First-principles data

hexagonal PtSn, pressurized to 4 GPa by PET-OMAD-S (machine-learned potential) -> volume 19.4 Å³/atom; vs observed: PtSn (P63/mmc) at ambient pressure: volume 19.81 Å³/atom (diffraction)
zinc-blende AlAs, biaxially strained by +0.8% in the (111) plane by DFT-PBEsol -> volume 23.2 Å³/atom; vs observed: unstrained AlAs (F-43m): volume 22.67 Å³/atom (diffraction)